First-principles data

Cu$_{2}$CdGeTe$_{4}$ (I$\bar{4}$2m) by r2SCAN+D3(BJ) -> calculated minimum direct band gap 0.157 eV
Fe$_{9}$Al$_{2}$Ga (C2/m), C2/m ordering by DFT-r2SCAN -> net magnetic moment μ 1.77 μ_B/atom
Rb$_{2}$GeBr$_{2}$I$_{2}$ (I4/mmm), ε$_{biax}$ = -2% in the (001) plane by DFT-r2SCAN -> average electron effective mass 0.17 m_0
AgCuS (Cmcm) by DFT-PBEsol -> cell volume per atom 17.6 Å³ per atom [measured: volume 18.00 Å³/atom (diffraction)]
Ni$_{5}$CuSi$_{4}$ (P4/mmm) by DFT-PBEsol -> N(E) within ~0.2 eV of E$_{F}$ 0.362 states/eV per atom
YSc2Te3 (P-3m1) by SCAN+rVV10 -> N(E) within ~0.2 eV of E$_{F}$ 0.680 states/eV per atom
Mn2IrRu2PtAl2 (P-4m2) by DFT-PBEsol -> net magnetic moment μ 0.88 μ_B/atom
Sc$_{2}$GaF$_{9}$ (P$\bar{3}$m1), uniaxially strained by -3.6% along [0001] by DFT-HSE06 -> calculated band gap E$_{g}$ 9.03 eV
Tl$_{4}$HClBr$_{2}$ (P2/m), cell parameters taken from Cs$_{4}$HClBr$_{2}$ by DFT-PBEsol -> mean nearest-neighbour (NN) spacing 2.891 Å, ⟨d⟩ from the Tl site to its 6 NNs 3.542 Å
Ti$_{3}$VAl$_{2}$N$_{2}$ (P$\bar{3}$m1), P$\bar{3}$m1 configuration, 0% heteroatomic pairs by MACE-MPA-0 (machine-learned potential) -> cell volume per atom 12.8 Å³ per atom
half-Heusler ErNiSb, biaxially strained by +2% in the (110) plane, cell otherwise fixed by PBEsol+DMFT -> max. long-lived d moment (PM state) 0.018 Bohr magnetons, max. instantaneous d moment 0.953 Bohr magnetons
PtAgF$_{6}$ (C2/m) by DFT-PBEsol -> cell volume per atom 15.0 Å³ per atom
CsNa$_{2}$AsSe$_{4}$ (I$\bar{4}$2m) by AK13 -> ε$_{∞}$ (isotropic average) 3.461, mean long-wavelength refractive index 1.860, signed birefringence (n$_{ε}$ − n$_{ω}$) 0.010
MgLiCuGeSTe$_{3}$ (P1) by r2SCANh -> calculated band gap E$_{g}$ 1.41 eV
TiNBr (R$\bar{3}$m) by r2SCAN+rVV10 -> cell volume per atom 16.2 Å³ per atom [measured: TiNBr (Pmmn): volume 18.26 Å³/atom (diffraction)]
Cd2Mg3S3Se2 (Imm2), +1.6% biaxial strain in the (010) plane by DFT-r2SCAN -> lattice parameter a 4.210 Å, b-axis length 4.098 Å, c-axis length 29.52 Å, calculated density 3.600 g/cc, mean nearest-neighbour (NN) spacing 2.516 Å, minimum first-shell coordination distance d$_{min}$ of Cd 2.568 Å